ScSbSe<sub>2</sub>Te in R3m by PET-OMat-S+D3(BJ) (machine-learned potential) -> Hill shear modulus 25.40 GPa, E<sub>Hill</sub> 64.25 GPa, stiffness matrix element C11 81.64 GPa, stiffness matrix element C12 23.03 GPa, stiffness matrix element C13 30.14 GPa, stiffness matrix element C33 80.28 GPa
Al<sub>2</sub>GaPt<sub>2</sub> in P3m1 by PET-OMat-S (machine-learned potential) -> Hill shear modulus 62.79 GPa, E<sub>Hill</sub> 164.5 GPa, stiffness matrix element C11 218.3 GPa, stiffness matrix element C12 102.3 GPa, stiffness matrix element C13 103.1 GPa, stiffness matrix element C33 249.9 GPa
MoTiHfN<sub>3</sub> in P3m1 by PET-OMAD-S (machine-learned potential) -> Hill shear modulus 75.56 GPa, E<sub>Hill</sub> 206.2 GPa, stiffness matrix element C11 329.6 GPa, stiffness matrix element C12 186.4 GPa, stiffness matrix element C13 234.4 GPa, stiffness matrix element C33 313.8 GPa
ordered ZnSe<sub>0.5</sub>Te<sub>0.5</sub> in R3m by PBE -> Hill shear modulus 24.24 GPa, E<sub>Hill</sub> 62.35 GPa, stiffness matrix element C11 85.51 GPa, stiffness matrix element C12 31.76 GPa, stiffness matrix element C13 27.36 GPa
K3SbTe4 in I-43m by PBE+D4 -> Hill shear modulus 5.64 GPa, E<sub>Hill</sub> 14.94 GPa, stiffness matrix element C11 26.44 GPa, stiffness matrix element C12 8.21 GPa, stiffness matrix element C44 4.04 GPa
B20 CoGe in P2<sub>1</sub>3 by PET-OMat-S (machine-learned potential) -> Hill shear modulus 71.13 GPa, E<sub>Hill</sub> 183.7 GPa, stiffness matrix element C11 220.6 GPa, stiffness matrix element C12 109.7 GPa, stiffness matrix element C44 83.99 GPa
PbCl<sub>2</sub> in P3m1 by rVV10 -> Hill shear modulus 7.70 GPa, E<sub>Hill</sub> 20.58 GPa, stiffness matrix element C11 40.18 GPa, stiffness matrix element C12 21.92 GPa, stiffness matrix element C13 18.54 GPa [lab value: PbCl2 (orthorhombic, Pnma): shear modulus = 10.24 GPa (single crystal, 298 K, isotropic Hill average from single-crystal elastic constants, Brillouin scattering)]
ordered W<sub>0.25</sub>Mo<sub>0.75</sub>Ru<sub>3</sub> in Pmm2 by PET-OMat-S (machine-learned potential) -> Hill shear modulus 108.6 GPa, E<sub>Hill</sub> 284.9 GPa
ordered Ta<sub>0.25</sub>Nb<sub>0.75</sub>S<sub>2</sub> in R3m by LDA -> Hill shear modulus 33.63 GPa, E<sub>Hill</sub> 85.56 GPa, stiffness matrix element C11 198.5 GPa, stiffness matrix element C12 66.25 GPa, stiffness matrix element C13 14.10 GPa, stiffness matrix element C33 70.27 GPa
PdTiSi in F-43m by PBE -> Hill shear modulus 55.42 GPa, E<sub>Hill</sub> 148.3 GPa, stiffness matrix element C11 194.9 GPa, stiffness matrix element C12 131.1 GPa, stiffness matrix element C44 80.19 GPa
rock-salt PbSe by LDA -> Hill shear modulus 31.90 GPa, E<sub>Hill</sub> 80.83 GPa, stiffness matrix element C11 153.0 GPa, stiffness matrix element C12 10.23 GPa, stiffness matrix element C44 17.33 GPa, Poisson's ratio ν<sub>H</sub> in the Hill approximation 0.267 [lab value: shear modulus = 25.3 GPa (300 K, ultrasonic pulse-echo), Young's modulus = 65.2 GPa (300 K, from measured sound speeds, ultrasonic pulse-echo), C11 = 123.7 GPa (300 K), C12 = 19.3 GPa (rock salt, 298 K), C44 = 15.53 GPa (cubic, single crystal, 298 K), Poisson's ratio = 0.291 (isotropic average of measured elastic constants)]
zinc-blende SnC in F-43m by PBEsol -> Hill shear modulus 87.67 GPa, E<sub>Hill</sub> 216.0 GPa, stiffness matrix element C11 209.3 GPa, stiffness matrix element C12 96.79 GPa, stiffness matrix element C44 118.0 GPa
AlNiBi<sub>2</sub>O<sub>6</sub> in R3 by PET-OMat-S (machine-learned potential) -> Hill shear modulus 61.13 GPa, E<sub>Hill</sub> 155.3 GPa, stiffness matrix element C11 235.2 GPa, stiffness matrix element C12 109.2 GPa, stiffness matrix element C13 58.52 GPa, stiffness matrix element C33 143.8 GPa
Te2MoO9 in Cmmm by SevenNet-l3i5 (machine-learned potential) -> Hill shear modulus 97.33 GPa, E<sub>Hill</sub> 234.6 GPa
Hf<sub>2</sub>GeSiO<sub>8</sub> in I-4 by MACE-MPA-0 (machine-learned potential) -> Hill shear modulus 96.46 GPa, E<sub>Hill</sub> 252.9 GPa, stiffness matrix element C11 411.3 GPa, stiffness matrix element C12 168.2 GPa, stiffness matrix element C13 140.1 GPa, stiffness matrix element C33 311.9 GPa
H4MnO2Cl2 in C2/m by PBEsol (remark: not the ground state) -> Hill shear modulus 6.36 GPa, E<sub>Hill</sub> 17.28 GPa, maximum site-projected spin moment 4.037 μB, Poisson's ratio ν<sub>H</sub> in the Hill approximation 0.358, longitudinal sound velocity v<sub>l</sub> (polycrystalline) 3.513 km s⁻¹, polycrystalline transverse sound velocity 1.654 km s⁻¹
Mo<sub>2</sub>TiHfSi<sub>4</sub> in Pm by PET-OMat-S (machine-learned potential) -> Hill shear modulus 90.86 GPa, E<sub>Hill</sub> 231.6 GPa
Cs<sub>4</sub>SeS<sub>4</sub> in P-43m by PET-MAD-S 1.6 (machine-learned potential) -> Hill shear modulus 7.61 GPa, E<sub>Hill</sub> 19.54 GPa, stiffness matrix element C11 27.84 GPa, stiffness matrix element C12 8.74 GPa, stiffness matrix element C44 6.53 GPa, Poisson's ratio ν<sub>H</sub> in the Hill approximation 0.284
chalcopyrite GaAgS<sub>2</sub> in I-42d by LDA -> Hill shear modulus 23.09 GPa, E<sub>Hill</sub> 63.14 GPa, stiffness matrix element C11 101.6 GPa, stiffness matrix element C12 72.50 GPa, stiffness matrix element C13 68.48 GPa [lab value: shear modulus = 19 GPa, Young's modulus = 52 GPa, C11 = 87.9 GPa (tetragonal, single crystal, 298 K), C12 = 58.4 GPa (tetragonal, single crystal, 298 K), C13 = 59.2 GPa (chalcopyrite, Brillouin scattering)]
ordered Hg<sub>0.5</sub>Zn<sub>0.5</sub>S in P6<sub>3</sub>mc by Stillinger-Weber (force field) -> Hill shear modulus 28.09 GPa, E<sub>Hill</sub> 76.07 GPa, stiffness matrix element C11 130.3 GPa, stiffness matrix element C12 67.27 GPa, stiffness matrix element C13 63.83 GPa, stiffness matrix element C33 129.9 GPa
Sn<sub>6</sub>SSe<sub>2</sub>Te<sub>3</sub> in C2/m by PET-OMat-S (machine-learned potential) -> Hill shear modulus 19.84 GPa, E<sub>Hill</sub> 51.94 GPa, Poisson's ratio ν<sub>H</sub> in the Hill approximation 0.309, longitudinal sound velocity v<sub>l</sub> (polycrystalline) 3.463 km s⁻¹, polycrystalline transverse sound velocity 1.821 km s⁻¹, elastic Debye temperature θ<sub>D</sub> 195.7 K
2H-WS2 in P63/mmc by rVV10 -> Hill shear modulus 39.03 GPa, E<sub>Hill</sub> 96.24 GPa, stiffness matrix element C11 226.6 GPa, stiffness matrix element C12 53.18 GPa, stiffness matrix element C13 12.89 GPa [lab value: WS2 (P63/mmc): Young's modulus = 302.4 GPa (monolayer)]
ordered Sc<sub>0.8</sub>Al<sub>0.2</sub>N in C2/m by PBE -> Hill shear modulus 148.1 GPa, E<sub>Hill</sub> 357.3 GPa, Poisson's ratio ν<sub>H</sub> in the Hill approximation 0.206, longitudinal sound velocity v<sub>l</sub> (polycrystalline) 9.755 km s⁻¹, polycrystalline transverse sound velocity 5.933 km s⁻¹
ZnCdC<sub>2</sub>S<sub>6</sub> in R-3 by PET-OMat-S (machine-learned potential) -> Hill shear modulus 15.49 GPa, E<sub>Hill</sub> 42.18 GPa, stiffness matrix element C11 94.55 GPa, stiffness matrix element C12 48.40 GPa, stiffness matrix element C13 34.59 GPa, stiffness matrix element C33 55.75 GPa
TiTa<sub>5</sub>C<sub>3</sub>N<sub>3</sub> in Imm2 by PET-OMat-S (machine-learned potential) -> Hill shear modulus 152.0 GPa, E<sub>Hill</sub> 385.0 GPa, Poisson's ratio ν<sub>H</sub> in the Hill approximation 0.267, longitudinal sound velocity v<sub>l</sub> (polycrystalline) 6.280 km s⁻¹, polycrystalline transverse sound velocity 3.543 km s⁻¹, elastic Debye temperature θ<sub>D</sub> 515.7 K
ordered Na<sub>0.5</sub>Li<sub>2.5</sub>Sb in P3m1 by PBEsol -> Hill shear modulus 20.87 GPa, E<sub>Hill</sub> 50.05 GPa, stiffness matrix element C11 67.10 GPa, stiffness matrix element C12 15.34 GPa, stiffness matrix element C13 6.86 GPa
Hg<sub>2</sub>BaP<sub>2</sub> in P-3m1 by PET-OMat-S (machine-learned potential) -> Hill shear modulus 18.45 GPa, E<sub>Hill</sub> 48.86 GPa, stiffness matrix element C11 90.01 GPa, stiffness matrix element C12 29.00 GPa, stiffness matrix element C13 29.59 GPa, stiffness matrix element C33 64.64 GPa
Ni in Fm-3m by EAM (force field) -> Hill shear modulus 79.87 GPa, E<sub>Hill</sub> 208.9 GPa, stiffness matrix element C11 233.3 GPa, stiffness matrix element C12 154.7 GPa, stiffness matrix element C44 127.9 GPa, Poisson's ratio ν<sub>H</sub> in the Hill approximation 0.308 [lab value: shear modulus = 80 GPa, Young's modulus = 210 GPa (approximate), C11 = 247 GPa (fcc, 300 K), C12 = 153 GPa (fcc), C44 = 124.2 GPa (single crystal, 298 K), Poisson's ratio = 0.31 (293 K)]
HgKAs<sub>3</sub>O<sub>6</sub> in R3 by PBEsol -> Hill shear modulus 8.06 GPa, E<sub>Hill</sub> 22.11 GPa, stiffness matrix element C11 39.62 GPa, stiffness matrix element C12 26.19 GPa, stiffness matrix element C13 18.01 GPa
VHfS<sub>4</sub> in Pc by MACE-MPA-0 (machine-learned potential) -> Hill shear modulus 26.73 GPa, E<sub>Hill</sub> 67.83 GPa, Poisson's ratio ν<sub>H</sub> in the Hill approximation 0.269, longitudinal sound velocity v<sub>l</sub> (polycrystalline) 3.942 km s⁻¹, polycrystalline transverse sound velocity 2.217 km s⁻¹, elastic Debye temperature θ<sub>D</sub> 279.2 K
ZnCdMn<sub>2</sub>O<sub>4</sub> in P4/mmm by SevenNet-l3i5 (machine-learned potential) (remark: not the ground state) -> Hill shear modulus 45.08 GPa, E<sub>Hill</sub> 123.1 GPa, stiffness matrix element C11 199.6 GPa, stiffness matrix element C12 131.7 GPa, stiffness matrix element C13 127.7 GPa, stiffness matrix element C33 196.9 GPa
FeCo in Cmmm by MACE-MPA-0 (machine-learned potential) -> Hill shear modulus 83.89 GPa, E<sub>Hill</sub> 221.5 GPa, relative energy E<sub>rel</sub> (reference: P-6m2 structure) -78.85 meV per atom, Poisson's ratio ν<sub>H</sub> in the Hill approximation 0.320, longitudinal sound velocity v<sub>l</sub> (polycrystalline) 6.214 km s⁻¹, polycrystalline transverse sound velocity 3.196 km s⁻¹